Simulation summary

PBEsol gives rhombohedral GaIn6Te6Se in R3m (biaxially strained by -1% in the (0001) plane) a unit-cell edge length a of 4.247 Å, a unit-cell edge length c of 74.43 Å, a ρ of 6.871 g/cm³, an average nearest-neighbor distance of 3.005 Å, a shortest Se–neighbor distance in the first coordination shell of 2.867 Å and a distance from selenium to the furthest atom in its first coordination sphere of 2.878 Å.
HSE06 predicts that trigonal Se in P3221 has a computed E_gap of 1.1 eV. In the lab, it shows a band gap of 1.8 eV (hexagonal selenium, quoted experimental value).
optB88-vdW gives Mo4SeTe7 in Pm a hole effective mass (harmonic mean over directions) of 1.366 mₑ.
PET-MAD-S 1.6 (machine-learned potential) predicts that rhombohedral In5NP2As2 in R3m (remark: without LO-TO splitting) has a highest-frequency Γ mode without LO–TO splitting of 521 1/cm.